Calculated properties

Measurements on InLa4S9Sb (P41212) find a = 10.273, c = 28.312 Å (293 K, diffraction). We ran PBE0 on InLa$_{4}$S$_{9}$Sb [P4$_{1}$2$_{1}$2, tetragonal] and found that its unit-cell edge length a is 10.350 angstrom and its unit-cell edge length c is 28.297 angstrom.
In the lab, GaHfNi2 (Fm-3m) shows a = 6.045 Å (diffraction). When Heusler GaHfNi$_{2}$ is calculated with HSE06+D3, the unit-cell edge length a is 5.955 angstrom.
As measured, LaOBr (P4/nmm) has a = 4.159, c = 7.392 Å (diffraction). When lanthanum oxybromide [P4/nmm, tetragonal] is calculated with LAK, the unit-cell edge length a is 4.178 angstrom and the unit-cell edge length c is 7.764 angstrom.
As measured, Ca4PrO(BO3)3 (Cm) has a = 8.135, b = 16.067, c = 3.602 Å (295 K, powder XRD, on the paper's own axes). When praseodymium calcium oxyborate [Cm, monoclinic] is calculated with r²SCAN+D4, the unit-cell edge length a is 8.118 angstrom, the unit cell dimension b is 15.957 angstrom, the unit-cell edge length c is 3.608 angstrom and the interaxial angle β is 101.38 °.
When LiO$_{8}$W$_{2}$Yb [P2/c, monoclinic] is calculated with RPBE, the unit-cell edge length a is 5.049 angstrom, the unit cell dimension b is 6.135 angstrom, the unit-cell edge length c is 11.086 angstrom and the interaxial angle β is 114.75 °.
When Zn3As2 (P42/nmc) is measured, a = 8.32, c = 11.76 Å (Zn3P2 type). We ran rev-vdW-DF2 on zinc arsenide [P4$_{2}$/nmc, tetragonal] and found that its unit-cell edge length a is 8.380 angstrom and its unit-cell edge length c is 11.796 angstrom.
We ran PBE+D3 on B$_{2}$O$_{10}$Pb$_{4}$S [P2$_{1}$/c, monoclinic] and found that its unit-cell edge length a is 6.978 angstrom, its unit cell dimension b is 16.034 angstrom, its unit-cell edge length c is 9.661 angstrom and its interaxial angle β is 110.33 °.
When Ni2HfSn (Fm-3m) is measured, a = 6.237 Å (AlCu2Mn type, powder). We ran DFT-LDA on full-Heusler Ni2HfSn [Fm-3m] and found that its unit-cell edge length a is 6.137 angstrom.
As measured, CuBr (F-43m) has a = 5.68 Å (cubic). When gamma-cuprous bromide [F$\bar{4}$3m, cubic] is calculated with r2SCAN meta-GGA, the unit-cell edge length a is 5.656 angstrom.
When CdSnAs2 (I-42d) is measured, a = 6.089, c = 11.925 Å (chalcopyrite, 298 K). We ran optB88-vdW on chalcopyrite cadmium tin arsenide and found that its unit-cell edge length a is 6.194 angstrom and its unit-cell edge length c is 12.151 angstrom.
In the lab, V3Ga (Pm-3n) shows a = 4.82 Å (A15). When A15 vanadium-gallium is calculated with r2SCAN meta-GGA, the unit-cell edge length a is 4.816 angstrom.
Measurements on CdGa2S4 (I-4) find a = 5.577, c = 10.08 Å (thiogallate). We ran r²SCAN+D3 on cadmium thiogallate (CdGa$_{2}$S$_{4}$) and found that its unit-cell edge length a is 5.555 angstrom and its unit-cell edge length c is 10.142 angstrom.
When CeSi (Pnma) is measured, a = 8.3, b = 3.955, c = 5.952 Å (diffraction, on the paper's own axes). We ran r2SCAN meta-GGA on cerium monosilicide [Pnma, orthorhombic] and found that its unit-cell edge length a is 8.281 angstrom, its unit cell dimension b is 3.962 angstrom and its unit-cell edge length c is 5.962 angstrom.
Measurements on La2Zr2O7 (Fd-3m) find a = 10.795 Å (powder XRD at ambient conditions). When pyrochlore lanthanum zirconate is calculated with MS2, the unit-cell edge length a is 10.777 angstrom.
Experiment gives TiSi2 (Fddd) a = 4.8, b = 8.268, c = 8.552 Å (diffraction, on the paper's own axes). When C54 TiSi2 [Fddd] is calculated with SCAN, the unit-cell edge length a is 4.787 angstrom, the unit cell dimension b is 8.232 angstrom and the unit-cell edge length c is 8.498 angstrom.
Measurements on AlNbNi2 (Fm-3m) find a = 5.97 Å. We ran MS2 on L21 AlNbNi$_{2}$ and found that its unit-cell edge length a is 5.937 angstrom.